Formula & Symmetry & Case & experiment & Functional & Remark & Result \\
\hline
Fe₄O₅ & Cmcm & - & - & r2SCAN & - & orientation-averaged shear modulus G 76.9 GPa; polycrystalline elastic modulus E 205 GPa; Poisson coefficient ν in the isotropic approximation 0.332; second-order elastic constant C11 346 GPa; second-order elastic constant C12 149 GPa; second-order elastic constant C13 130 GPa \\
LiEuPSe₄ & Ama2 & - & - & r2SCAN & - & atomic volume 25.7 Å3/atom \\
Li₂PbGeS₄ & I4̄2m & based on the r2SCAN crystal structure & - & DD-RSH-CAM with spin-orbit coupling & - & computed minimum direct band gap 2.54 eV \\
RbTiO(AsO4) & Pna21 & - & a = 13.261, b = 6.679, c = 10.769 Å (295 K, diffraction, on the paper's own axes) & HSE06 & - & cell length a 13.295 Å; b 6.699 Å; lattice parameter c 10.769 Å \\
BaLa₂In₂Se₇ & Pbam & - & - & SCAN & - & formation enthalpy -1.66 eV per atom \\
RbTi₂(PO₄)₃ & R3̄c & - & - & optB88-vdW & - & formation enthalpy -2.74 eV per atom \\
cubic FeGe & - & - & band gap 0 eV (a metal, no gap) & revPBE & - & computed bandgap energy 0.00 eV \\
LaPO₄ & P2₁/c & based on the r2SCAN crystal structure & optical gap 8.0 eV (host exciton creation energy near 10 K) & LAK & - & computed minimum direct band gap 5.73 eV \\
Ir3Ge7-type Mo₃Sb₇ & - & - & - & r²SCAN0 & - & formation enthalpy -0.04 eV per atom \\
HfMo2 & Fd-3m & - & - & optB86b-vdW & - & net spin moment 0.00 μB/atom \\
wurtzite InN & - & - & band gap 0.7 eV (photoluminescence) & HSE06 & - & computed minimum direct band gap 0.71 eV \\
beta-K₂CrO₄ & - & - & - & revPBE & it relaxed far from the starting structure; the highest polar mode's & TO(Γ) frequency 906 cm^-1 \\
YCd₄O(BO₃)₃ & Cm & - & volume 11.94 Å³/atom (293 K, diffraction) & HSEsol & - & atomic volume 11.6 Å3/atom \\
SnF₄ & I4/mmm & - & a = 4.048, c = 7.93 Å (SnF4 type) & optB86b-vdW & - & cell length a 4.117 Å; lattice parameter c 7.904 Å \\
L12 Ni₃Al & - & - & formation enthalpy -37.5 kcal/mol (L1_2) & OFR2 & - & formation enthalpy -0.43 eV per atom \\
YBCO (Ba2YCu3O7) & - & - & longitudinal speed of sound 4.2 km/s (ceramic, 300 K), transverse speed of sound 2.6 km/s (ceramic, 300 K), Debye temperature 410 K (Y-123, calorimetric, from C/T fit for T^2 = 40-100 K2, low-temperature specific heat) & r²SCAN+D3 & - & longitudinal sound speed 5.86 km s⁻¹; speed of sound (shear) 3.23 km s⁻¹; Debye temp. 451 K \\
beta-Ti₃Au & - & - & volume 16.54 Å³/atom (diffraction) & PBEsol & - & atomic volume 16.0 Å3/atom \\
cubic BaZrO₃ & - & based on the r2SCAN crystal structure & - & diffusion Monte Carlo & - & energy of cohesion 6.89 eV per atom \\
δ-TaN & Fm-3m & - & a = 4.336 Å (δ, fcc) & r²SCAN0 & - & cell length a 4.372 Å \\
Na₂CdSnS₄ & C2 & cell and ions relaxed in r2SCAN+rVV10 & - & QSGW with the vertex & - & computed minimum direct band gap 3.78 eV \\
cubic LuH₂ & - & - & Debye temperature 361 K & r²SCAN+D3 & - & longitudinal sound speed 4.47 km s⁻¹; speed of sound (shear) 2.68 km s⁻¹; Debye temp. 404 K \\
perovskite YFeO₃ & - & cell and ions relaxed in r2SCAN+U & band gap 2.6 eV (n-type) & G0W0@r²SCAN with spin-orbit coupling & - & computed bandgap energy 2.87 eV \\
TaV₂ Laves phase & Fd3̄m & - & a = 7.16 Å (diffraction) & HSE06 & - & cell length a 7.075 Å \\
hexagonal Mn5Si3 & P63/mcm & - & formation enthalpy -231 kJ/mol (298 K) & rVV10 & - & formation enthalpy -0.28 eV per atom \\